Calculated properties

(110) intermetallic IrCuAl2 surface (space group P4/mmm), 8.4 Å film | DFT-PBEsol | average DOS within approximately ±0.2 eV of the Fermi level 0.422 states/eV per atom
TiVO4 (space group P-421m), (100) surface, 6.8 Å film | DFT-PBEsol (remark: doubtful) | average DOS within approximately ±0.2 eV of the Fermi level 0.297 states/eV per atom | spin polarization near the Fermi level 70.56 %
B2 ScAg (space group Pm-3m) | DFT-PBE | average DOS within approximately ±0.2 eV of the Fermi level 0.841 states/eV per atom | average Fermi velocity 4.431 10⁵ m/s
(101) intermetallic NiIn2 surface (space group I4/mcm), 6.3 Å film | DFT-PBE (remark: doubtful) | average DOS within approximately ±0.2 eV of the Fermi level 0.620 states/eV per atom
Ti2SiGe (space group C2/m), (100) surface, 8.7 Å film | DFT-r2SCAN | average DOS within approximately ±0.2 eV of the Fermi level 0.631 states/eV per atom
AgCdSb3 (silver cadmium antimonide) (space group I4mm), nanosheet, 3 layers | DFT (LDA) | average DOS within approximately ±0.2 eV of the Fermi level 0.444 states/eV per atom
LiMoC2 (lithium molybdenum carbide) (space group R-3m) | DFT-PBEsol | average DOS within approximately ±0.2 eV of the Fermi level 0.367 states/eV per atom | average Fermi velocity 4.432 10⁵ m/s
RuPd2NiGe2 (ruthenium palladium nickel germanide) (space group P-4m2), (001)-oriented surface, 6.5 Å film | DFT (LDA) | average DOS within approximately ±0.2 eV of the Fermi level 1.207 states/eV per atom
B11 ZrAg (space group P4/nmm) | rev-vdW-DF2 | average DOS within approximately ±0.2 eV of the Fermi level 0.576 states/eV per atom | average Fermi velocity 4.841 10⁵ m/s
copper, slab model of the (001) surface, about 14 Å thick | r²SCAN+rVV10 (remark: doubtful) | average DOS within approximately ±0.2 eV of the Fermi level 0.305 states/eV per atom
(10-10) intermetallic AuAg surface (space group R-3m), 4.2 Å film | DFT-PBE | average DOS within approximately ±0.2 eV of the Fermi level 0.310 states/eV per atom
iron monoaluminide (space group Pm-3m) | DFT-PBE | average DOS within approximately ±0.2 eV of the Fermi level 1.116 states/eV per atom | average Fermi velocity 3.041 10⁵ m/s | spin polarization near the Fermi level -77.22 % | largest atomic spin magnetic moment 0.748 μB [lab value: ordered moment = 0 μB (for Fe)]
Mn2SbPSe6 (space group R3), nanosheet, 2 layers | r²SCAN+rVV10 | average DOS within approximately ±0.2 eV of the Fermi level 0.294 states/eV per atom | spin polarization near the Fermi level 98.73 % | largest atomic spin magnetic moment 4.047 μB
TaW (space group Cmmm), (010) surface, 6.9 Å film | DFT-PBE | average DOS within approximately ±0.2 eV of the Fermi level 0.915 states/eV per atom
(010) intermetallic W3Mo surface (space group Immm), 8.9 Å film | DFT-PBE | average DOS within approximately ±0.2 eV of the Fermi level 0.754 states/eV per atom
RuTiO4 (ruthenium titanium oxide) (space group Cmmm), (010)-oriented surface, 13.3 Å film | DFT-PBE | average DOS within approximately ±0.2 eV of the Fermi level 0.511 states/eV per atom | spin polarization near the Fermi level -19.34 % | largest atomic spin magnetic moment 0.911 μB
(11-20) iron palladium surface (space group R-3m), 6.7 Å film | DFT-PBEsol | average DOS within approximately ±0.2 eV of the Fermi level 0.920 states/eV per atom | spin polarization near the Fermi level -62.93 % | largest atomic spin magnetic moment 3.048 μB
MoAl5 (space group P6322), (10-10) surface, 4.2 Å film | DFT-PBEsol | average DOS within approximately ±0.2 eV of the Fermi level 0.670 states/eV per atom
HfZrN2 (hafnium zirconium nitride) (space group P4/mmm), (110)-oriented surface, 4.6 Å film | DFT-PBE | average DOS within approximately ±0.2 eV of the Fermi level 0.626 states/eV per atom
Fe2GaAs (iron gallium arsenide) (space group P21), (100)-oriented surface, 9.1 Å film | DFT (LDA) (remark: doubtful) | average DOS within approximately ±0.2 eV of the Fermi level 1.475 states/eV per atom
HfTaN2 (space group P-6m2), (11-20) surface, 9.0 Å film | DFT-PBEsol | average DOS within approximately ±0.2 eV of the Fermi level 0.475 states/eV per atom
(110) CsCl-type LiPb surface, 22.7 Å film | DFT-PBE (remark: doubtful) | average DOS within approximately ±0.2 eV of the Fermi level 0.355 states/eV per atom
(110) CsCl-type ruthenium monoaluminide surface, 6.3 Å film | WC | average DOS within approximately ±0.2 eV of the Fermi level 0.949 states/eV per atom
(111) columbium surface, 17.9 Å film | DFT (LDA) (remark: doubtful) | average DOS within approximately ±0.2 eV of the Fermi level 1.343 states/eV per atom